Simulation summary

r²SCAN run on Rb₂CdF₂Br₂ (I4/mmm, #139) (remark: without LO-TO splitting) finished: top zone-centre optical mode = 266 cm-1
TM run on BaLaNO (R3m, #160), +1.5% (101̄0) biaxial strain finished: V/N = 20.1 A^3/atom
WC run on intermetallic AlZr₃ (P6̄m2, #187) finished: DOS near EF (about ±0.2 eV) = 1.160 states/eV per atom, Fermi-surface average of vF = 2.812 10⁵ m/s
r²SCAN run on Zr3C (Immm) finished: formation energy from the elements = -0.50 eV per atom
MACE-MPA-0 (machine-learned potential) run on Na6OTe2 (Fm-3m) finished: bulk modulus K = 24 GPa
MACE-MPA-0+D3(BJ) (machine-learned potential) run on ordered Sr₀.₇₅Ca₀.₂₅S (P4/mmm, #123) finished: modulus of rigidity (Hill average) = 37.16 GPa, Hill-averaged Young's modulus = 91.28 GPa, elastic constant C11 = 102.2 GPa, elastic constant C12 = 45.35 GPa, elastic constant C13 = 19.49 GPa, elastic constant C33 = 130.7 GPa
GGA-PBEsol run on Li₇O₂Cl₃ (I4/mmm, #139), at p = 6 GPa finished: static relative permittivity = 12.1
vdW-DF-cx run on zinc metasilicate (ZnSiO₃) (Amm2, #38) finished: V/N = 12.9 A^3/atom; vs observed: ZnSiO3 (C2/c): volume = 11.05 Å³/atom (diffraction)